Calculated properties

Calculations on NH4I (Imm2, no. 44) (constrained to the NH4At lattice) with r2SCAN+D3(BJ)-ATM yield a calculated minimum direct band gap of 4.259 eV.

With DFT (PBEsol), we obtain for Cu2MgSiS2Se2 (C2, no. 5) a ΔEf of -0.63 eV per atom.

Calculations on TlSbF6 (thallium hexafluoroantimonate) (C2/m, no. 12) with DFT-LDA yield a calculated band gap Eg of 3.92 eV.

With DFT-LDA, we obtain for ordered Mg0.75Zn0.25O (Pm-3m, no. 221) (-1% isotropic strain within the (001) plane) a V/N of 9.1 Å³/atom.

Calculations on Mo2NbHf (Fm-3m, no. 225) with DFT (PBEsol) yield an EPC constant λ of 0.644 and an electronic mean free path ℓ at room temperature of 5.564 nm.

With hybrid DFT (HSE06), we obtain for InSbO3 (R3m) (at 1.5 GPa) a calculated minimum direct band gap of 4.922 eV.

When MoYB4 (Pbam) is measured, the volume is 10.51 Å³/atom (diffraction). Calculations on MoYB4 (P6/mmm, no. 191) with MS1 yield a V/N of 10.0 Å³/atom.

With DFT (r2SCAN), we obtain for Nb2MoSi2 (P4/mbm, no. 127) a theoretical density of 7.325 g/cm³, a mean nearest-neighbour distance of 2.512 angstrom, an a of 6.587 angstrom, a c-axis length of 3.531 angstrom and a mean distance d_avg of the 4 nearest atoms from the Mo site of 2.584 angstrom.

In experiments on unstrained BP (F-43m), the volume is 11.77 Å³/atom (diffraction). With GFN1-xTB (tight binding), we obtain for wurtzite boron phosphide ([11-20] axis strained uniaxially by +3%) a V/N of 12.2 Å³/atom.

With DFT (PBEsol), we obtain for Al2Ga2N3P (Cmm2, no. 35) a ΔEf of -0.69 eV per atom.

With DFT (PBEsol), we obtain for TiRb2F4Cl2 (C2/m, no. 12) a G_Hill of 7.50 GPa, a VRH-averaged elastic modulus E of 19.57 GPa, a Poisson's ratio (Voigt–Reuss–Hill average) of 0.304, an aggregate compressional wave velocity VP of 2.888 km/s and a transverse acoustic velocity vT in polycrystalline form of 1.531 km/s.

With r2SCAN+D3(BJ), we obtain for P2Se (P2_1/m, no. 11) (+1.5% isotropic strain within the (001) plane) a lowest optical phonon frequency at Γ (imaginary shown as negative) of 77.63 cm-1.

Calculations on MgRbP3O6 (R3, no. 146) with MACE-MPA-0 (machine-learned potential) yield a bulk modulus B0 of 28 GPa.

Calculations on CaCoOS (Cmc21) (+3% shear strain between [010] and [100]) with HISS yield a magnetic moment of 0.00 μB/atom.

With DFT (r2SCAN), we obtain for ordered Mg0.5Cd0.25Zn0.25Se (Cm, no. 8) (-0.8% isotropic strain within the (001) plane) an εs of 8.1.

With DFT (PBEsol), we obtain for Mg3V2O8 (magnesium orthovanadate) (Cmce, no. 64) (+0.5% isotropic strain within the (100) plane) (remark: without LO-TO splitting) an ω_max(Γ) of 909 cm-1.